Simulation summary

According to LDA, Al1 Ga2 N4 Sc1 (Cmm2) (remark: doubtful) has an electron effective mass m* of 0.42 m₀.
At the LAK level, stumpflite (PtSb) (P63/mmc symmetry prior to optimization) shows a mean atomic volume of 21.9 Å3/atom. When it is measured, the volume is 20.10 Å³/atom (diffraction).
At the PET-OMat-S (machine-learned potential) level, ordered Ge$_{0.75}$Si$_{0.25}$ (P$\bar{4}$m2) (remark: without LO-TO splitting) shows a maximum zone-center phonon frequency (no LO-TO splitting) of 382 1/cm.
According to HSE06@PBE, ordered Sn$_{0.5}$Ge$_{0.5}$Se (Pmc2$_1$) (biaxial ε$_∥$ = +0.75%, (001) plane) has a calculated VBM–CBM gap of 1.06 eV.